Simulation summary

ordered Ta1.5Nb2.5Pt (#38) by r2SCAN+SOC => cell volume per atom 17.4 Å³ per atom
VGaF6 (#148), +0.75% biaxial strain in the (0001) plane by r²SCAN => cell volume per atom 12.1 Å³ per atom
MgMnGe (#129) by r2SCAN+rVV10 => cell volume per atom 17.4 Å³ per atom; vs experimental value: volume 17.21 Å³/atom (diffraction)
InAlGaAs2Sb (#8) by MACE-MPA-0 (machine-learned potential) => cell volume per atom 27.6 Å³ per atom
K3ZnF6 (#2), +3% biaxial strain in the (001) plane by SOGGA => cell volume per atom 16.5 Å³ per atom
Ta2NbV3Mn6 (#65), +1% biaxial strain in the (010) plane by PET-OMat-S (machine-learned potential) => cell volume per atom 13.3 Å³ per atom
ordered In0.5Ga0.5S (#160) by r2SCAN+D3(BJ) => cell volume per atom 23.9 Å³ per atom
ordered Rb0.2K0.8F (#12) by HSE => cell volume per atom 20.1 Å³ per atom